Crystal & Space group & expt. & Functional & Result \\
\hline
ReTe2 (rhenium ditelluride) & P-1 & - & DFT-HSE06 & calculated least direct gap 1.20 eV \\
valentinite (diantimony trioxide) & - & band gap = 3.32 eV (powder, UV-Vis diffuse reflectance) & DFT-HSE06 & calculated least direct gap 3.19 eV; calculated band gap with spin-orbit coupling 3.18 eV \\
scandium aluminum nitride (ScAl3N4) & Amm2 & - & DFT-HSE06 & calculated least direct gap 4.38 eV; density 3.32 g/cm³; energy above competing phases 203 meV/atom \\
CsSiF5 & C2 & - & DFT-HSE06 & calculated least direct gap 7.98 eV \\
NaCu5As2S8 & Pm & - & DFT-HSE06 & calculated least direct gap 0.99 eV; calculated band gap with spin-orbit coupling 0.99 eV \\
Al2Ge2O7 & C2/c & - & DFT-HSE06 & calculated least direct gap 5.62 eV \\
Ag4HgGe2S7 & Cc & density = 5.321 g/cm³ (monoclinic, X-ray density) & DFT-HSE06 & calculated least direct gap 1.65 eV; density 5.15 g/cm³; energy above competing phases 2 meV/atom \\
BaSrSi2P4 & I-4 & - & HSEsol & calculated least direct gap 1.54 eV; calculated band gap with spin-orbit coupling 1.54 eV; density 3.64 g/cm³; energy above competing phases 38 meV/atom \\
Ba12Zn11Zr2SnS28 & P1 & - & HSEsol & calculated least direct gap 1.80 eV; density 4.53 g/cm³ \\
barium mercury oxide (BaHgO2) & R-3m & - & DFT-HSE06 & calculated least direct gap 4.01 eV; calculated band gap with spin-orbit coupling 3.94 eV \\
magnesium zinc telluride (MgZnTe2) & P-4m2 & - & DFT-HSE06 & calculated least direct gap 2.55 eV \\
NbSCl & P-3m1 & - & HSE06+D3 & calculated least direct gap 1.22 eV; density 4.88 g/cm³ \\
copper vanadium oxide (CuVO3) & C2/m & - & DFT-HSE06 & calculated least direct gap 2.18 eV; density 3.80 g/cm³; energy above competing phases 59 meV/atom \\
MgSn(BO3)2 & R-3 & - & DFT-HSE06 & calculated least direct gap 5.93 eV \\
barium bismuth indium sulfide (Ba2BiInS5) & Pnma & Ba2BiInS5 (Cmc21): band gap = 1.55 eV & DFT-HSE06 & calculated least direct gap 3.02 eV; calculated band gap with spin-orbit coupling 2.61 eV \\
Sr2HfZrO6 & P21/c & - & DFT-HSE06 & calculated least direct gap 5.61 eV; calculated band gap with spin-orbit coupling 5.55 eV; density 6.55 g/cm³; energy above competing phases 0 meV/atom \\